First-principles data

According to GGA-PBEsol, the rhombohedral LaAlO₃(112̄0) surface [R3̄c] (slab thickness = 5.4 Å) has an electron affinity of 2.19 eV.
According to LAK, the HfSnO₄(110) surface [I4₁md] (slab thickness = 7.2 Å) has an electron affinity of 5.16 eV.
According to GGA-PBE, the Mg₂Zn₂STe₃(010) surface [Cm] (slab thickness = 10.6 Å) has an electron affinity of 3.39 eV.
According to revPBE+D3(BJ), the In₃Al₂As₂Sb₃(112̄0) surface [R3m] (slab thickness = 8.9 Å) has an electron affinity of 3.59 eV.
According to GGA-PBEsol, the A-type Lu₂O₃(0001) surface [P3̄m1] (slab thickness = 5.8 Å) has an electron affinity of 3.22 eV. Experiment gives Lu2O3 (Ia-3) an electron affinity of 2 eV.
At the LAK level, a free-standing 2D crystal of BiSbTe₃ shows an electron affinity of 3.98 eV.
At the HSEsol level, the Si₂GeSn(112̄0) surface [P3m1] (hydrogen-terminated film, 4.1 Å thick) shows an electron affinity of 2.74 eV.
According to PBEsol+D3(BJ), the (11-20) surface of PbSb2O6-type CaSb2O6 [P-31m] (10.6 Å film) has an electron affinity of 5.25 eV.
According to GGA-PBE, the Pb₂TiSnO₆(010) surface [Amm2] (slab thickness = 16.0 Å) has an electron affinity of 3.23 eV.
According to PW91, a free-standing 2D crystal of MnBi₂Se₂Te₂ [R3̄m] (thickness of 2 layers) has an electron affinity of 4.35 eV.
At the AM05 level, the InAl₂N₂P(112̄0) surface [P3m1] (slab thickness = 3.5 Å) shows an electron affinity of 3.48 eV.
According to HSE06@PBE, the (110) surface of zinc-blende GaP [F-43m] (5.8 Å film) has an electron affinity of 4.71 eV. In experiments on it, the electron affinity is 3.74 eV ((110) face, photoemission ionisation energy less the band gap).